Computed values

formula & space group & system & theory & remark & result & measured \\
\hline
NbSeSH & R3m & -3% uniaxial strain along [11-20] & AM05 & doubtful & average electron effective mass 0.65 mₑ & - \\
Pt2SnS4Se2 & P3m1 & +1.5% biaxial strain in the (0001) plane & HSE06+D3 & - & computed electronic band gap 1.03 eV & - \\
ScAuO2 & R-3m & on the lattice of AgScO2 & mTASK & - & average electron effective mass 0.60 mₑ & - \\
KAlTe2 & P42/m & +3% biaxial strain in the (001) plane & GW (G0W0 from r²SCAN) & - & computed electronic band gap 3.94 eV & - \\
Sc2CF2 & P-3m1 & - & r²SCAN+rVV10 & - & computed smallest direct gap 1.699 eV & - \\
Pd3Cu2In2 & R-3m & -0.5% biaxial strain in the (0001) plane & DFT-r2SCAN & - & perpendicular strain ε⊥ along the (0001) normal 0.264 % & - \\
Co2B & Fddd & no spin & DFT-PBEsol & - & V/N 8.3 Å³ per atom & Co2B (I4/mcm): volume = 8.85 Å³/atom (diffraction) \\
LuCaNaF6 & P3 & - & DD-r²SCANH & - & computed electronic band gap 12.63 eV & - \\
Ru2LaSi & Cmcm & - & PET-MAD-S 1.6 (machine-learned potential) & - & Voigt–Reuss–Hill shear modulus 48.58 GPa; E_VRH 129.4 GPa; Poisson's ratio (Hill) 0.333; speed of sound (longitudinal, polycrystalline) 4.905 km/s; isotropic aggregate VS 2.457 km/s; elastic Debye temperature θD 307.2 K & - \\
ordered AgAlS1.5Te0.5 & C2 & +1.6% uniaxial strain along [001] & evGW0@r²SCAN & - & computed smallest direct gap 2.928 eV & - \\
ordered SrMn2Si1.5Ge0.5 & Amm2 & at 2 GPa & DFT-HSE06 & - & total magnetic moment per atom 1.39 μ_B/atom & - \\
TaRh3Co3Al & Amm2 & - & DFT-HSE06 & - & V/N 12.7 Å³ per atom & - \\
Sr2LuFeO6 & Fm-3m & +1% biaxial strain in the (001) plane & DFT-PBEsol & not the ground state & total magnetic moment per atom 0.30 μ_B/atom & - \\
BaScGa2O6 & R-3 & - & MACE-MPA-0 (machine-learned potential) & - & Voigt–Reuss–Hill shear modulus 29.80 GPa; E_VRH 81.00 GPa; single-crystal elastic constant C11 184.3 GPa; single-crystal elastic constant C12 82.25 GPa; single-crystal elastic constant C13 46.78 GPa; single-crystal elastic constant C33 152.9 GPa & - \\
PbFeTeO6 & P-31c & - & DFT-r2SCAN & - & largest atomic spin magnetic moment 1.789 Bohr magnetons; energy relative to the P312 ordering -0.875 meV per atom & - \\
TlAgSiSe4 & I-4 & - & DFT-HSE06 & - & V/N 26.7 Å³ per atom & - \\